Simulation summary

rhombohedral Sb (+2% uniaxial strain along [11-20], other dimensions held) was studied in PBE, where its strain-induced change in total energy equals 3.196 meV per atom and its tension-positive uniaxial stress equals 1.626 GPa.
Within RPBE, Ti2CN (R-3m) (+3% biaxial strain in the (0001) plane) is found to have a calculated band gap of 0.0 eV.
Within WC+SOC, Mo (#229) is found to have an average DOS within approximately ±0.2 eV of the Fermi level of 0.619 states/eV per atom and an average Fermi velocity of 8.005 10⁵ m/s.
Lu2TiCoO6 (#225) (on the lattice of La2TiCoO6) was studied in PBEsol, where its magnetization M equals 0.1 μ_B/atom.
Ba2NbSnO6 (#123) was studied in PBEsol, where its volume equals 14 Å³ per atom.
Within PBEsol, NbMnN (#109) (-1% biaxial strain in the (001) plane) is found to have a relative change in the (001) interplanar spacing of 1.243 %.
HfSnO4 (#115) was studied in HSE06@PBE, where its calculated band gap equals 3.2 eV.
perovskite NaMoO3 was studied in PW91 (remark: doubtful), where its average DOS within approximately ±0.2 eV of the Fermi level equals 0.220 states/eV per atom.
Within MS2, HfZrO4 (#50) (remark: doubtful) is found to have a hole effective mass mh* harmonically averaged over directions of 1.224 m_e.
Within PBEsol, RbLuAsI (#160) (at 1 GPa) is found to have a static εr of 11.
Hf2TaNbC4 (#12) was studied in PBE, where its average DOS within approximately ±0.2 eV of the Fermi level equals 0.301 states/eV per atom.
Within r2SCAN, CSi3 (#156) is found to have a crystal density of 2.709 g cm⁻³, a mean NN distance of 2.023 Å, an a-axis length of 3.415 Å, a c lattice constant of 11.69 Å and a mean bond length between the C site and its 4 nearest neighbours of 2.013 Å.
Ca4NSbBr2 (#119) (at 1 GPa) was studied in PBEsol, where its electron effective mass m* equals 0.40 m_e.
cubic Ag2O (+1.6% uniaxial strain along [110]) was studied in PET-OMat-S (machine-learned potential), where its lowest optical phonon frequency at Γ (imaginary shown as negative) equals 38.97 cm-1.
Within PET-MAD-S 1.6 (machine-learned potential), ZnHfP2 (R3m) (at 1 GPa) is found to have a volume of 22 Å³ per atom.
InAlP2 (#115) (+1% uniaxial strain along [110]) was studied in HSE06, where its calculated band gap equals 2.3 eV. As measured, Al0.5In0.5P (alloy, F-43m) has a smallest direct gap of 2.61 eV (film, 6e+17 carriers per cm³, p-type cladding layer in laser structure, photoreflectance).
Within rVV10, SnGeSb4Te8 (#166) (-0.8% uniaxial strain along [11-20]) is found to have a calculated band gap of 0.2 eV.
Au3Pd5Sn8 (#6) (on the lattice of Au3Cu5Sn8) was studied in PBEsol, where its calculated band gap equals 0.0 eV.
AuBiTe2O8 (#3) was studied in LAK (remark: doubtful: the cell's symmetry or starting geometry may have kept it from a lower structure), where its calculated band gap equals 1.3 eV.
hcp Ni (P63/mmc) was studied in LDA, where its lowest optical phonon frequency at Γ (imaginary shown as negative) equals 146.0 cm-1.
ZnAlGaSe4 (#82) was studied in PBEsol+D3 (remark: doubtful: it includes the strain energy of another functional's geometry), where its ΔEf equals -0.7 eV atom⁻¹.
L12 Fe3Ga (spins ferromagnetic) was studied in PBEsol, where its volume equals 12 Å³ per atom. When Fe3Ga (Pm-3m) is measured, the volume is 12.67 Å³/atom (diffraction).
Within HSE06, a two-dimensional (2D) nanosheet of MnBi2Te4 (+1.6% biaxial strain in its plane) is found to have a magnetization M of 0.7 μ_B/atom.
LaCrGe3 (#194) (spins alternating (10-10) planes) was studied in LDA (remark: doubtful: it includes the strain energy of another functional's geometry), where its energy relative to the FM-initialized state equals 2.73 meV per Cr atom.
W2ReO9 (Cmmm) was studied in PBE, where its first-shell Re bond distance (max.) equals 1.910 Å.
Within PBE, Zr2PtNiSi4 (Pm) (+2% biaxial strain in the (001) plane, other dimensions held) is found to have a mean NN distance of 2.553 Å, a shortest Ni nearest-neighbour distance of 2.428 Å and a first-shell Ni bond distance (max.) of 2.885 Å.
zircon-type YAsO4 (I41/amd) (+1.6% uniaxial strain along [100], other dimensions held) was studied in PBE, where its lowest optical phonon frequency at Γ (imaginary shown as negative) equals 105.6 cm-1, its one-third of the trace of the high-frequency dielectric tensor equals 3.583 and its n_avg (long-wavelength limit, mean over directions) equals 1.893.
Within LDA, a two-dimensional (2D) nanosheet of ZrBr2 is found to have an EA of 3.9 eV.
Within HSE06, a sheet of CdCl2 is found to have an EA of 3.4 eV.
Within PBEsol, ZrGeSi2O8 (P3m1) is found to have a hole effective mass mh* harmonically averaged over directions of 1.832 m_e.
CdZn5SeTe5 (#156) (+2.4% biaxial strain in the (11-20) plane, other dimensions held) was studied in Stillinger-Weber (force field), where its strain-induced change in total energy equals 12.25 meV per atom and its average in-plane stress (tensile positive) equals 2.826 GPa.
CdHgSTe (#25) (+2% biaxial strain in the (001) plane) was studied in Stillinger-Weber (force field), where its strain-induced change in total energy equals 4.449 meV per atom and its average in-plane stress (tensile positive) equals 1.224 GPa.